Simulation summary

- LiNbO3-type nickel titanate: r²SCAN+U E$_{form}$ -2.47 eV per atom; vs lab value: NiTiO3 (R-3): formation enthalpy -1202 kJ/mol (298 K, Kubaschewski's thermochemical tables)
- AlH$_{6}$LiSr [F$\bar{4}$3m]: DFT (r2SCAN) calculated density 2.13 g/cm^3, energy relative to the most stable decomposition products 27 meV atom⁻¹, cohesive energy (E$_{coh}$) 2.73 eV per atom
- Ba2Sr2PdO5 [Immm]: DFT (r2SCAN) calculated energy gap 0.68 eV
- BaSb8 [P4/mmm]: r²SCAN+rVV10 hyperbolic bandwidth 0.09 eV, chroma √(a*² + b*²) 2, CIELAB lightness 92, a* (redness/greenness) -1, color coordinate b* -2, smallest principal value of ħω_p 2.69 eV
- AsBeHf [P6$_{3}$/mmc]: DFT (r2SCAN) net spin moment 0.00 μ_B/atom
- Ba2SrBr6 [I4/mmm]: r²SCAN+rVV10 calculated density 4.31 g/cm^3, energy relative to the most stable decomposition products 32 meV atom⁻¹, cohesive energy (E$_{coh}$) 4.18 eV per atom
- tin monoxide [Pmc2$_{1}$]: optB86b-vdW energy relative to the most stable decomposition products 72 meV atom⁻¹
- BaSiZn [P6$_{3}$/mmc]: DFT (r2SCAN) electrical resistivity due to phonon scattering at 300 K in the direction of highest conductivity, calculated with r²SCAN 47.07 micro-ohm cm
- CoZr$_{2}$ [I4/mcm]: PBEsol, Reuss's bound at 300 K PBEsol Reuss bulk modulus K$_{R}$ at 300 K 119.7 GPa; vs lab value: bulk modulus 100 GPa (tetragonal CuAl2-type, 303 K, high-pressure synchrotron XRD)
- alpha-PbF2 [Pnma]: r²SCAN+rVV10 E$_{form}$ -2.59 eV per atom; vs lab value: formation enthalpy -664 kJ/mol (orthorhombic)
- RaHfS3 [Pnma]: r²SCAN+rVV10 net spin moment 0.00 μ_B/atom
- NaS$_{5}$ScZn$_{3}$ [P$\bar{3}$m1]: DFT (r2SCAN) average volume per atom 19.9 Å^3/atom
- BHf$_{2}$Te MAX phase: linear response in PBEsol electron-phonon coupling constant λ 0.45
- xenotime yttrium phosphate [I4$_{1}$/amd], temperature: 600: Boltzmann equation in PET-MAD, on a structure that the potential relaxed and DFT didn't MLIP-BTE ⟨κ$_{lat}$⟩ at 600 K 7.88 W/m-K, MLIP-BTE lattice thermal conductivity κ$_{L}$ in the best-conducting direction at 600 K 11.59 W/m-K, lattice thermal conductivity along the least conductive direction at 600 K (BTE, machine-learned potential) 6.02 W/m-K, κ$_{L}$,max/κ$_{L}$,min at 600 K (MLIP, BTE) 1.92, mean phonon thermal conductivity κ$_{ph}$ at 600 K for isotopically pure material (Boltzmann transport, machine-learned force field) 7.89 W/m-K, avg. phonon linewidth/frequency (600 K, BTE, ML potential) 2.2 %
- Ca2MnZnSb2F2 [P-4m2]: DFT (r2SCAN) m$_{e}$* 2.28 m0
- AlBCs$_{2}$H$_{8}$O$_{8}$ [P$\bar{4}$]: hybrid DFT (HSE06) calculated smallest direct gap 6.72 eV
- CuNb$_{2}$Zn$_{3}$ [R$\bar{3}$m]: DFT (r2SCAN) average volume per atom 14.4 Å^3/atom
- AsGeNb [P4/nmm]: r²SCAN+rVV10 degree of current spin polarization (negative when minority-spin dominated) 0.0 %, root-mean-square band velocity at E$_{F}$ 3.69 10⁵ m/s, lowest Drude plasma frequency in any crystal direction 2.55 eV, ρλ figure of merit 30.9 10⁻¹⁶ Ω m², ρ$_{0λ}$ along the optimal transport axis 28.9 10⁻¹⁶ Ω m², resistivity × electron MFP, worst axis 35.8 10⁻¹⁶ Ω m²
- CsYZnTe3 [Cmcm]: DFT (r2SCAN) E$_{form}$ -1.32 eV per atom
- Mg$_{4}$O$_{5}$Zn [I4/mmm]: DFT (r2SCAN) m$_{e}$* 0.39 m0
- Ge$_{3}$Li$_{2}$Ni [P6$_{3}$/mmc], wavelength: 155, thickness: 10: r²SCAN, from the optical spectrum intraband plasma energy ħω_p 4.55 eV
- potassium tetrafluoroscandate [Cmcm]: DFT (PBEsol) E$_{form}$ -3.63 eV per atom
- BiCdO2I [Cmcm]: hybrid DFT (HSE06) net spin moment 0.00 μ_B/atom
- F$_{6}$Na$_{2}$PbSn [R3]: DFT (PBEsol) maximum energy harvesting figure of merit e$_{31}$,f²/ε 17.6 GPa
- AlFe$_{2}$ [P$\bar{3}$m1]: DFT (r2SCAN) largest local moment 2.55 μB, saturation magnetisation μ_0M_s 1.51 T, modulus of the electron spin polarization P(E$_{F}$) 16 %, energy of the lowest non-ferromagnetic order relative to the ferromagnetic state 111 meV per magnetic atom
- CsCoTiO4 [P21/m]: r²SCAN+rVV10 net spin moment 0.00 μ_B/atom
- LiNbO3 [Pnma]: hybrid DFT (HSE06) calculated smallest direct gap 4.07 eV, calculated density 4.67 g/cm^3, energy relative to the most stable decomposition products 40 meV atom⁻¹; vs lab value: LiNbO3 (R3c): smallest direct gap 4.0 eV (single crystal, 298 K, direct transition), density 4.6 g/cm³
- Au$_{2}$O$_{12}$S$_{3}$ [I4$_{1}$/a]: r²SCAN+rVV10 calculated energy gap 1.74 eV
- TlAgS [Pnma]: DFT (r2SCAN) m$_{e}$* 0.39 m0
- BrTe$_{4}$Tl$_{2}$ [Cmmm]: r²SCAN+rVV10 smallest principal value of ħω_p 0.28 eV, flat-surface solar absorptance 34 %, plasmonic quality factor −ε$_{1}$/ε$_{2}$ at 633 nm 4.10, reflectance R at λ = 633 nm 70 %, reflectance difference between polarizations at 633 nm 69 points
- KRbSn$_{4}$ [Cm]: DFT (r2SCAN) calculated density 4.69 g/cm^3, energy relative to the most stable decomposition products 22 meV atom⁻¹, cohesive energy (E$_{coh}$) 2.69 eV per atom, D(E$_{F}$) 0.06 per eV per atom
- CTi$_{6}$ [R$\bar{3}$]: the learned potential PET-MAD, at its own relaxed structure and not DFT's volume V after geometry optimisation with a machine-learned force field 15.83 Å^3/atom, E$_{f}$ (MLIP energies, MLIP-relaxed geometries) -0.254 eV per atom, ML-potential decomposition energy (negative if stable, all structures relaxed with the same potential) 73 meV atom⁻¹